PBEsol run on ordered Ga0.5Al0.5As (space group R-3m) finished: E_form = -0.1 eV atom⁻¹
PBEsol run on Sc2InN3 (space group I4/mmm), +1.5% biaxial strain in the (001) plane (remark: without LO-TO splitting) finished: highest-frequency Γ mode without LO–TO splitting = 580 cm^-1
PBEsol run on half-Heusler MgCuSn finished: C44 = 39.75 GPa, Poisson's ratio from the Hill-averaged bulk and shear moduli = 0.272, polycrystalline longitudinal sound velocity = 4.590 km/s, aggregate shear-wave velocity VS = 2.571 km/s, θD^el = 316.8 K
r2SCAN run on Y2C (space group R-3m), -3% biaxial strain in the (0001) plane, other dimensions held finished: calculated bandgap = 0.0 eV [experiment: unstrained Y2C (R-3m): band gap 0 eV (metallic, no gap)]
non-SCC DFTB (tight binding) run on quartz (SiO2) (space group P3_121), ε_biax = +1.5% in the (0001) plane finished: atomic volume = 13 Å3/atom [experiment: unstrained SiO2 (P3221): volume 12.55 Å³/atom (diffraction)]
PBE run on LaBr3 (space group P6_3/m), in the LaCl3 lattice finished: bulk elastic modulus = 58 GPa
PBEsol run on ordered PbTe0.25Se0.75 (space group Pm-3m) finished: D_calc = 8.347 g/cm³, mean nearest-neighbour (NN) spacing = 3.096 angstrom, cell length a = 6.192 angstrom, mean Se–neighbor distance (6 nearest neighbors) = 3.096 angstrom, mean Te–neighbor distance (6 nearest neighbors) = 3.096 angstrom
r2SCAN run on AuCu3-type ScIn3, in the YIn3 lattice finished: density of states within about 0.2 eV of the Fermi energy = 0.468 states/eV per atom, mean magnitude of the group velocity on the Fermi surface = 6.390 10⁵ m/s